First-principles data

With HSE06, we obtain for TaN (I41md) (+2.4% biaxial strain in the (001) plane, other dimensions held) a theoretical smallest direct gap of 1.238 eV.
Calculations on Na3WO3F3 (#146) (+2.4% uniaxial deformation along [0001], cell otherwise fixed) with DD-PBE0 yield a theoretical smallest direct gap of 8.761 eV.
With r2SCAN+rVV10, we obtain for GaGeIO6 (#149) a theoretical smallest direct gap of 1.557 eV.
Calculations on BrF5 (Cmc21) (at 3 GPa) with HISS yield a theoretical smallest direct gap of 5.894 eV.
With EV93, we obtain for CaLa2SnO6 (#146) (lattice fixed to that of PbLa2SnO6) a theoretical smallest direct gap of 3.997 eV.
Calculations on CaB2SiS6 (#1) with r2SCAN+D4 yield a theoretical smallest direct gap of 3.180 eV.
Calculations on Al2CO (aluminium monoxycarbide) (#115) with SCAN yield a theoretical smallest direct gap of 1.772 eV.
With LC-ωPBE, we obtain for SrS2 (Immm) a theoretical smallest direct gap of 8.202 eV.
Calculations on Ag3VTe4 (#215) with RS-DDH yield a theoretical smallest direct gap of 1.531 eV.
Calculations on MgTa2O6 (magnesium ditantalate) (#12) with HSE12s+SOC (remark: doubtful: the cells may differ in a second way, such as a distortion that only some of them made, so their differences needn't come from the stated change) yield a theoretical smallest direct gap of 6.482 eV. When MgTa2O6 (P42/mnm) is measured, the optical gap is 4.28 eV (at an unstated temperature, from the absorption edge in transmission, on a single crystal).
With HSEsol, we obtain for SiGe (#187) a theoretical smallest direct gap of 1.102 eV.
With vdW-DF3-opt2, we obtain for Cu2CdSiSe2Te2 (#42) (remark: doubtful: the gap is so narrow that the bands may be crossed or inverted) a theoretical smallest direct gap of 0.103 eV.